With r2SCAN+D4, we obtain for CsO3Br(11-20) surface (space group No. 160) (film thickness 12.9 Å) an ionization potential of 6.8 eV.
With revTPSS, we obtain for calcium metagermanate(001) surface (space group No. 15) (film thickness 10.7 Å) an ionization potential of 5.6 eV.
Calculations on ZnHfN2(11-20) surface (space group No. 156) (film thickness 8.1 Å) with r2SCAN yield an ionization potential of 4.5 eV.
With HISS, we obtain for HfTi2SiC4(11-20) surface (space group No. 156) (film thickness 5.0 Å) an ionization potential of 4.4 eV.
With HISS, we obtain for a nanosheet of tungsten telluride (space group No. 187) (1 layer thick) an ionization potential of 5.0 eV.
With r2SCAN, we obtain for the (11-20) surface of InAl2NAs2 (space group P3m1) (9.6 Å film) an ionization potential of 5.4 eV.
Calculations on the (001) surface of Sr5Se4Te (space group I4/m) (6.3 Å film) with HSEsol yield an ionization potential of 5.2 eV.
With rev-vdW-DF2, we obtain for a nanosheet of ScSbS3 (space group No. 11) (1 layer thick) an ionization potential of 5.9 eV.
Calculations on the (10-10) surface of InGeO3 (space group P-31m) (13.9 Å film) with HSE06 yield an ionization potential of 6.2 eV.
In experiments on CaSnO3 (Pnma), the ionisation energy is 8.207 eV (film, 17 nm, in situ UPS). Calculations on calcium tin oxide(11-20) surface (space group No. 148) (film thickness 5.5 Å) with HSE06 yield an ionization potential of 7.0 eV.
With PBEsol, we obtain for lithium gallium oxide(110) surface (space group No. 122) (film thickness 6.3 Å) an ionization potential of 6.3 eV.
With PBEsol+D3(BJ), we obtain for magnesium boronitride(0001) surface (space group No. 176) (film thickness 6.7 Å) an ionization potential of 4.9 eV.
Calculations on the (100) surface of KLiCrO4 (space group I-4) (5.5 Å film) with r2SCAN yield an ionization potential of 6.0 eV.
Calculations on the (100) surface of Ga2Al3As3Sb2 (space group Imm2) (8.3 Å film) with r2SCAN yield an ionization potential of 5.0 eV.
With TASK, we obtain for calcium tungsten oxide(100) surface (space group No. 141) (film thickness 7.4 Å) an ionization potential of 7.9 eV.
With HSE12s, we obtain for a neutral titanium-on-sulfur antisite defect (Ti_S) (3-fold site) in a sheet of titanium trisulphide (periodic cell with 32 atoms) an ionization potential of 5.2 eV.
With HISS, we obtain for BaIrSbO6(11-20) surface (space group No. 149) (film thickness 8.0 Å) (remark: doubtful: the run may have ended in a false, metastable or unconverged electronic or spin state) an ionization potential of 6.0 eV.
Calculations on dimagnesium silicate(010) surface (space group No. 70) (film thickness 4.7 Å) with PBEsol yield an ionization potential of 7.2 eV.
With r2SCAN, we obtain for the (010) surface of Ba2ThAg2Se5 (space group C2/m) (8.7 Å film) an ionization potential of 4.8 eV.
Calculations on CdZnO2(100) surface (space group No. 33) (film thickness 5.9 Å) with HSE06 yield an ionization potential of 6.3 eV.
Calculations on a nanosheet of Ge2SeTe (space group No. 26) (2-layer slab) with r2SCAN+rVV10 (remark: doubtful) yield an ionization potential of 4.3 eV.
With PBEsol+D3(BJ), we obtain for a (001) film of CuBiO3 (about 13 Å thick (on the ordered crystal's own axes), with P for the outermost Bi) an ionization potential of 6.7 eV.
With r2SCAN+SOC, we obtain for Rh2WO6(001) surface (space group No. 136) (film thickness 4.5 Å) an ionization potential of 4.9 eV.
Calculations on CsVSSe2(010) surface (space group No. 2) (film thickness 6.6 Å) with r2SCAN+rVV10 yield an ionization potential of 4.3 eV.
With HSE06, we obtain for hafnium dioxide(100) surface (space group No. 12) (film thickness 5.2 Å) an ionization potential of 8.1 eV.
With LDA, we obtain for a nanosheet of CdSn2O2Br2 an ionization potential of 6.1 eV.
Calculations on a nanosheet of Hf2Sn2PtSe10 (space group No. 8) (1 layer thick) with r2SCAN yield an ionization potential of 6.0 eV.
Calculations on a sheet of TiMo2S5Se with LDA (remark: doubtful) yield an ionization potential of 6.2 eV.
With TASK, we obtain for a nanosheet of In2SSeTe (space group No. 8) (2-layer slab) (remark: doubtful) an ionization potential of 5.0 eV.
With PBEsol, we obtain for palladium(II,IV) fluoride(10-10) surface (space group No. 150) (film thickness 6.3 Å) an ionization potential of 8.1 eV.
With r2SCAN, we obtain for Cd5Se3Te2(010) surface (space group No. 160) (film thickness 4.4 Å) an ionization potential of 5.8 eV.
With BEEF-vdW, we obtain for a (101)-cut slab of PtTe (approximately 14 Å thick, with S on the outermost Te sites) an ionization potential of 5.5 eV.